DFT results

formula & symmetry & system & functional & remark & result & expt. \\
\hline
La2Sc2BiSb & I4mm & (100) surface, 9.0 Å film & GGA-PBEsol & - & surface energy 1.1 J/m2 & - \\
tetragonal ordered InP0.4As0.6(100) & I-4m2 & slab thickness = 4.2 Å & GGA-PBEsol & - & calculated smallest direct gap 1.515 eV & InP0.4As0.6 (alloy, F-43m): band gap = 0.79 eV (film, 77 K, photoluminescence) \\
tetragonal Rh3CoAl4 & P4/mmm & - & r²SCAN & - & magnetic moment 0.1 μB/atom & - \\
BeCdZn2S4 & R3m & Sb substituting for S (next to 1 Be and 3 Zn), 1 in 16 & r²SCAN+rVV10 & doubtful: the moment doesn't fit the electron count, so bands are partly filled on this k-mesh & net spin moment of the cell 0.778 μB; largest spin moment on one atom 0.158 μB & - \\